cubic CaH2 (Fm-3m, No. 225) / HSE06 / unit-cell parameter a: 5.426 angstrom / volumetric mass density: 1.750 g/cm³ / mean distance to the closest neighbouring atom: 2.350 angstrom / d_min(Ca–first shell): 2.350 angstrom / longest Ca–neighbour distance in the first coordination sphere: 2.350 angstrom [experiment: CaH2 (orthorhombic, Pnma): density = 1.9 g/cm³ (calculated from unit cell)]
BaSrZrTiO6 (F-43m), +4.5% uniaxial strain along [001], other dimensions held / rev-vdW-DF2 / calculated band gap: 2.12 eV
trigonal ZrTi3C2Se2 (P3m1, No. 156) / LDA (remark: doubtful: it includes the strain energy of another functional's geometry) / formation energy per atom: -1.24 eV per atom
tetragonal YAg2Pb2 (I4/mmm, No. 139) / LDA / density of states N(E) averaged over approximately E_F ± 0.2 eV: 0.374 states/eV per atom
UIrSn2 (Immm) / LDA / formation energy per atom: -0.06 eV per atom
orthorhombic Zr2Ru3CoSi2Ge (Amm2, No. 38) / PET-OMat-S (machine-learned potential) / bulk modulus: 188 GPa
rhombohedral BiAsS3 (R3m, No. 160) / rVV10 / CBM effective mass: 0.29 mₑ
hexagonal HfMo6P4 (P-6m2, No. 187) / PBEsol / mean atomic volume: 14.5 Å3/atom
tetragonal Co4AgSn5 (P4/mmm, No. 123) / LDA / net magnetic moment μ: 0.17 μB/atom
triclinic FeWO4 (P-1, No. 2) / PBEsol (remark: doubtful: it relaxed to a cell whose proportions differ from the given one's by over 8%) / density of states N(E) averaged over approximately E_F ± 0.4 eV: 0.485 states/eV per atom / spin polarization around the Fermi energy: -99.67 % / largest local magnetic moment (spin contribution): 3.542 μB [experiment: FeWO4 (P2/c): ordered moment = 4.75 μB (for Fe, 30 K, neutron powder diffraction)]
rhombohedral RbTaBr6 (R-3m, No. 166) / HSEsol / CBM effective mass: 1.88 mₑ
Zr3S2Se2Te2 (P3m1), P3m1 order with 17% unlike pairs / HSE06+D3(BJ) (remark: doubtful: it includes the strain energy of another functional's geometry) / energy relative to the P3m1 ordering with 33% unlike pairs: 3.493 meV per atom